Simulation summary

tetragonal HfO8TiZr2 in I-42m | DFT-PBEsol | frequency of the lowest Γ-point optical mode (negative values denote imaginary frequencies): 100.8 cm⁻¹
alpha-O7V2Zn2 | PET-MAD-S 1.6 (machine-learned potential) | average volume per atom: 13.1 A^3/atom [experimental value: O7V2Zn2 (C2/m): volume 12.71 Å³/atom (diffraction)]